formula	symmetry	system	expt.	method	remark	result
orthorhombic BaSrRu2O6	Imm2, no. 44	-	-	DFT-PBE	-	density of states within about 0.4 eV of the Fermi energy 0.523 states/eV per atom; DOS spin polarization near E_F -14.69 %; largest atomic spin magnetic moment 1.182 Bohr magnetons
InGaAsP	Pmm2	-	-	DFT-PBE	-	atomic volume 25.5 Å3/atom
monoclinic CoPdTe4	P2/m, no. 10	-2.4% biaxial strain in (001), no Poisson relaxation	-	DFT (LDA)	doubtful	strain-induced change in total energy 13.37 meV atom⁻¹
rhombohedral ScGa2AlS6	R3, no. 146	-	-	DFT (LDA)	-	hole effective mass m_h* harmonically averaged over directions 1.129 mₑ; G_VRH 35.69 GPa; polycrystalline Young's modulus (Hill) 95.45 GPa; elastic constant C11 155.0 GPa; elastic constant C12 81.57 GPa
monoclinic CsGeBrI2	Cm, no. 8	-	-	DFT-PBEsol	-	atomic volume 39.2 Å3/atom
NiFe	P4/nmm	-	-	DFT (r2SCAN)	-	calculated bandgap energy 0.00 eV
Sn3Si7	R3m	-	-	r2SCAN+rVV10	-	formation energy from the elements 0.15 eV per atom
monoclinic WMo3	P2/m, no. 10	under biaxial strain of +1.5% in the (001) plane	-	DFT (r2SCAN)	-	density of states within about 0.2 eV of the Fermi energy 0.527 states/eV per atom
tetragonal InGaO3	I4/mcm, no. 140	pressure: 6 GPa	InGaO3 (P63/mmc) at ambient pressure: volume 11.42 Å³/atom (diffraction)	DFT-PBE	-	atomic volume 10.8 Å3/atom
zinc-blende ZnS	F-43m	+1% biaxial strain in the (001) plane	unstrained ZnS (F-43m): volume 20.51 Å³/atom (diffraction)	DFT-PBEsol	-	atomic volume 19.3 Å3/atom
BaPbHf2O6	Amm2	-	-	DFT-PBE	-	conduction-band effective mass 0.97 mₑ
Hf2S3Se	-	sheet	-	DFT (r2SCAN)	-	valence band maximum below the vacuum level 6.39 eV